Simulation summary

[r2SCAN] rhombohedral In4NSb3 [R3m], 4.5 GPa: lattice parameter a = 4.241 angstrom, cell parameter along the c axis = 42.75 angstrom, ρ = 6.274 g/cm^3, nearest-neighbor distance averaged over all atoms = 2.533 angstrom, distance from antimony to the closest atom in its first coordination shell = 2.701 angstrom, maximum distance from Sb to its first-shell neighbors = 2.785 angstrom
[r2SCAN+rVV10] cubic SnPbO3 [Fd-3m]: lattice parameter a = 10.61 angstrom, ρ = 8.327 g/cm^3, nearest-neighbor distance averaged over all atoms = 2.167 angstrom, shortest distance between lead and a neighbouring atom = 2.598 angstrom [measured: a = 10.719 Å (diffraction); SnPbO3 (phase not stated): density = 8.1 g/cm³]
[TASK] monoclinic Cd2BeSSe2 [Cm]: average electron effective mass = 0.21 m_e
[HSE06] monoclinic FeCrNa6Si2C2O14 [Pm], applied [010]–[100] shear of +1.5% (remark: not the ground state): net magnetization = 0.31 μ_B/atom
[mBJ] monoclinic Al3Ga2AsSb4 [Cm], -1% uniaxial strain parallel to [010]: mh* (harmonic average over directions) = 0.199 m_e
[HSE06] tetragonal Al2Fe2Y [I4/mmm] (remark: doubtful: it relaxed to a cell whose proportions differ from the given one's by over 8%): net magnetization = 1.06 μ_B/atom
[LDA] AgCu2SnSe4 [I-42m] (remark: doubtful: it includes the strain energy of another functional's geometry): ΔHf = -0.08 eV/atom
[PBEsol] GeSiO4 [C2221], +1.5% biaxial strain in the (010) plane, other dimensions held: lowest ω_opt(Γ) (< 0 if imaginary) = 57.34 1/cm, mean high-frequency relative permittivity = 2.535, n∞ (orientational average) = 1.592
[PBEsol] CdIrF6 [R-3], on the lattice of HgIrF6: shear sound speed (polycrystalline) = 1.495 km s⁻¹, Debye temperature from elastic constants = 202.8 K
[r2SCAN+rVV10] monoclinic Os2O2BrCl3 [C2]: ΔHf = -0.81 eV/atom
[PET-OMat-S (machine-learned potential)] NaMg3CdP3 [Pmm2]: average volume per atom = 23.0 Å³/atom
[PBEsol] tetragonal Zr2Sr3Se7 [I4/mmm], in the Sr3Ru2Se7 lattice: D(E) averaged from about 0.4 eV below to about 0.4 eV above EF = 0.153 states/eV per atom
[TPSS] cubic Pt6V2B [Fm-3m]: D(E) averaged from about 0.2 eV below to about 0.2 eV above EF = 0.914 states/eV per atom, spin polarization near the Fermi level = 95.99 %, largest single-site spin moment (m_max) = 2.156 μ_B
[r2SCAN] RuCuAl [Imma], +1% uniaxial strain along [001], other dimensions held: nearest-neighbor distance averaged over all atoms = 2.493 angstrom, distance from ruthenium to the closest atom in its first coordination shell = 2.761 angstrom, maximum distance from Ru to its first-shell neighbors = 3.004 angstrom
[HSE06] tetragonal Al2AuCuTe4 [I-4], 2 GPa: average volume per atom = 27.8 Å³/atom
[r2SCAN] BaCu2O3 [Cmmm], +1% biaxial strain in the (001) plane: maximum distance from Ba to its first-shell neighbors = 2.814 angstrom, strain perpendicular to the (001) plane = -0.855 %
[PET-MAD-S 1.6 (machine-learned potential)] monoclinic Bi3Ca3As2PS3 [Cm]: average volume per atom = 25.8 Å³/atom
[PBEsol] orthorhombic AlIn5P3Sb3 [Amm2]: ρ = 6.225 g/cm^3, nearest-neighbor distance averaged over all atoms = 2.690 angstrom, lattice parameter a = 17.66 angstrom, b = 5.593 angstrom, cell parameter along the c axis = 5.723 angstrom, average P-site bond length (6 nearest neighbors) = 2.794 angstrom
[HSE06] tetragonal BiNiPbF [P4/nmm], +1.5% uniaxial strain parallel to [001]: calculated E_gap = 0.00 eV
[PBEsol] V3Fe2Pt [P3m1]: ΔHf = 0.02 eV/atom
[r2SCAN+SOC] tetragonal Pt4Mo [I4/mmm]: D(E) averaged from about 0.2 eV below to about 0.2 eV above EF = 0.897 states/eV per atom
[PBEsol] rhombohedral Co6Nb6Ta [R-3m], +1.5% biaxial strain parallel to (10-10): D(E) averaged from about 0.4 eV below to about 0.4 eV above EF = 1.114 states/eV per atom, strain-induced change in total energy = 7.977 meV/atom, ⟨σ∥⟩ (tension positive) = 6.254 GPa
[HISS] rhombohedral Cu2Ni3 [R-3m]: calculated E_gap = 0.00 eV
[r2SCAN] tetragonal Lu2Sr3O5Te [P4/mmm]: bulk modulus B = 81 GPa